DFT results

Within DFT (PBEsol), C$_{\mathrm{i}}^{×}$ in rhombohedral Zr$_{3}$NbC$_{4}$ [No. 166] (calculated in a cell of 32 atoms) is found to have a density of electronic states g(E) within roughly 0.4 eV on either side of the Fermi level of 0.261 states/eV per atom.
Within DFT (PBE), O$_{\mathrm{S}}$ in trigonal TaInS$_{2}$ [No. 156] (site fraction 1/18) is found to have a density of electronic states g(E) within roughly 0.4 eV on either side of the Fermi level of 0.356 states/eV per atom.
Within r2SCAN meta-GGA, Cd$_{\mathrm{Cu}}$ in tetragonal AgCu [No. 129] (dopant: Cd, 25%) is found to have a density of electronic states g(E) within roughly 0.4 eV on either side of the Fermi level of 0.269 states/eV per atom.
Within rev-vdW-DF2, monoclinic NiAl$_{5}$ [No. 12] (biaxially strained by +4.5% in the (001) plane ({111} in cubic notation)) is found to have a density of electronic states g(E) within roughly 0.4 eV on either side of the Fermi level of 0.410 states/eV per atom.
Within DFT (PBE), a neutral C vacancy (next to 4 V and 2 Zr) in ZrVC2 [P4/mmm] (under +1.5% of biaxial strain in the (001) plane, 32-atom cell) is found to have a density of electronic states g(E) within roughly 0.4 eV on either side of the Fermi level of 0.394 states/eV per atom.
Ga$_{\mathrm{Si}}$ (site 1 of 4) in orthorhombic TiNbSi$_{4}$ [No. 51] (dopant: Ga, 6.25%) was studied in RPBE (remark: doubtful: the average over energy may be far from the value at the Fermi level itself, and can even change the other way), where its density of electronic states g(E) within roughly 0.4 eV on either side of the Fermi level equals 0.329 states/eV per atom.
cubic Fe$_{3}$Sn [No. 225] was studied in LAK, where its density of electronic states g(E) within roughly 0.4 eV on either side of the Fermi level equals 0.767 states/eV per atom, its DOS spin polarization near E$_{F}$ equals -63.98 % and its maximum local spin moment equals 2.966 μ_B. When Fe3Sn (P63/mmc) is measured, the ordered moment is 2.2 μB (for Fe, saturation magnetisation).
V$_{\mathrm{Ta}}^{×}$ in hexagonal TaNb$_{2}$N$_{3}$ [No. 187] (calculated in a cell of 24 atoms) was studied in optB88-vdW, where its density of electronic states g(E) within roughly 0.4 eV on either side of the Fermi level equals 0.280 states/eV per atom.
Within r2SCAN meta-GGA, C15 CaAl$_{2}$ [No. 227] is found to have a density of electronic states g(E) within roughly 0.4 eV on either side of the Fermi level of 0.476 states/eV per atom.
Within DFT (PBE), trigonal TaNbN [No. 157] is found to have a density of electronic states g(E) within roughly 0.4 eV on either side of the Fermi level of 0.397 states/eV per atom.
V$_{\mathrm{Al}}^{×}$ (next to 8 Al and 4 Ni) in orthorhombic NiAl$_{3}$ [No. 65] (calculated in a cell of 32 atoms) was studied in DFT (PBE), where its density of electronic states g(E) within roughly 0.4 eV on either side of the Fermi level equals 0.413 states/eV per atom.
Within vdW-DF-C09, orthorhombic HfZrAs$_{4}$ [No. 31] is found to have a density of electronic states g(E) within roughly 0.4 eV on either side of the Fermi level of 0.164 states/eV per atom.